First-principles data

When Mo3Se2Te6W [P3m1, #156] is calculated with rev-vdW-DF2, the volume is 24 Å³ per atom.
When Ca2CoFeO6 [Fm-3m, #225] is calculated with DFT-LDA, the volume is 10 Å³ per atom.
When MoN2V [P4/mmm, #123] is calculated with PET-OMAD-S (machine-learned potential), the volume is 9 Å³ per atom.
When Ga3InSb4 [P-43m] is calculated with DFT (PBEsol), the volume is 30 Å³ per atom.
We ran MACE-MPA-0 (machine-learned potential) on ordered Hf0.25Zr0.75O2 [P-4m2, #115] (uniaxial strain ε = -1.6% along [001]) and found that its volume is 12 Å³ per atom.
We ran DFT (PBEsol) on Zr6Co7Al16 [Fm-3m] and found that its volume is 15 Å³ per atom.
When ordered Ge0.25Si0.75 [Fmm2, #42] ((100) in-plane biaxial strain of +2%) is calculated with PET-MAD-S 1.6 (machine-learned potential), the volume is 23 Å³ per atom.
As measured, unstrained BaSnO3 (Pm-3m) has a volume of 13.87 Å³/atom (diffraction). We ran rigid-ion Morse (force field) on cubic BaSnO3 [Pm-3m] (-1% uniaxial strain along [001]) and found that its volume is 14 Å³ per atom.
When CGe7Pb2Si6 [P3m1, #156] (P = 1.5 GPa) is calculated with MACE-MPA-0 (machine-learned potential), the volume is 22 Å³ per atom.
Experimentally, Fe6Ge6Nb (P6/mmm) has a volume of 13.40 Å³/atom (diffraction). When Fe6Ge6Nb [P6/mmm, #191] (ferromagnetic configuration) is calculated with DFT (PBE), the volume is 14 Å³ per atom.
As measured, ZrOS (P213) at ambient pressure has a volume of 15.40 Å³/atom (diffraction). When zirconium oxysulfide (ZrOS) [P-4m2, #115] (P = 5 GPa) is calculated with DFT-LDA, the volume is 16 Å³ per atom.
When S4SnW [Imma, #74] is calculated with MACE-MPA-0 (machine-learned potential), the volume is 22 Å³ per atom.
When MoO9TeW [P2/m, #10] is calculated with DFT (PBE), the volume is 15 Å³ per atom.
We ran DFT-LDA on ordered Sn0.25Ge0.75Se [Pm, #6] and found that its volume is 22 Å³ per atom.
When manganese metavanadate (MnV2O6) [C2/m, #12] (P = 4 GPa) is calculated with DFT (PBE), the volume is 11 Å³ per atom.
Experimentally, unstrained YTaO4 (P2/c) has a volume of 12.22 Å³/atom (diffraction). We ran PET-MAD-S 1.6+D3(BJ) (machine-learned potential) on M'-type yttrium tantalate ((100) in-plane biaxial strain of +1%) and found that its volume is 12 Å³ per atom.
When C3Ta2Zr [C2/m, #12] (C2/m chemical order, 50% hetero-pairs) is calculated with DFT (PBEsol), the volume is 11 Å³ per atom.
When AsAuBrSb [R3m, #160] is calculated with DFT (PBEsol), the volume is 24 Å³ per atom.
We ran r2SCAN+D3(BJ) on tin carbide (SnC) [P63/mmc, #194] and found that its volume is 23 Å³ per atom.
We ran DFT (PBEsol) on HfSi2Ta [Pmmm, #47] and found that its volume is 16 Å³ per atom.
When Bi3SbTe6 [R3m, #160] ((001) in-plane biaxial strain of +0.5%) is calculated with GFN1-xTB (tight binding), the volume is 30 Å³ per atom.
We ran PET-OMAD-S (machine-learned potential) on CaHfO8Ta2 [P2, #3] (uniaxial strain ε = -2.4% along [001]) and found that its volume is 12 Å³ per atom.
When MoCrNi2 [P4/mmm] (-1.2% biaxial strain in the (001) plane) is calculated with PET-MAD-S 1.6 (machine-learned potential), the volume is 12 Å³ per atom.
When Ag2MnS4Sn [I-42m, #121] ((001) in-plane biaxial strain of -2%) is calculated with DFT (PBEsol), the volume is 22 Å³ per atom.
We ran PET-MAD-S 1.6 (machine-learned potential) on ordered In0.75Ga0.25N [Pmmm, #47] (P = 3 GPa) and found that its volume is 15 Å³ per atom.
When ordered Sn0.375Si0.625 [Amm2, #38] is calculated with DFT (PBEsol), the volume is 25 Å³ per atom.
When ordered Ta0.5Nb0.5P [P-6m2, #187] (P = 4 GPa) is calculated with DFT (PBE), the volume is 16 Å³ per atom.
When Cd2Pb3Se5 [C2/m, #12] ((001) in-plane biaxial strain of +1%) is calculated with r2SCAN meta-GGA, the volume is 27 Å³ per atom.
Measurements on CoP (Pnma) find a volume of 11.66 Å³/atom (diffraction). We ran DFT-LDA on cobalt monophosphide (CoP) [P63/mmc, #194] and found that its volume is 11 Å³ per atom.
Experiment gives unstrained Lu (P63/mmc) a volume of 29.69 Å³/atom (diffraction). When hcp lutetium ((0001) in-plane biaxial strain of +1%) is calculated with r2SCAN meta-GGA, the volume is 30 Å³ per atom.
Experimentally, ZrSiO4 (I41/amd) has a volume of 10.99 Å³/atom (diffraction). When zirconium silicate (ZrSiO4) [P-4m2, #115] is calculated with MACE-MPA-0 (machine-learned potential), the volume is 11 Å³ per atom.
When Ni4GeSi3 [Pm] (+0.8% biaxial strain in the (001) plane) is calculated with DFT (PBE), the volume is 13 Å³ per atom.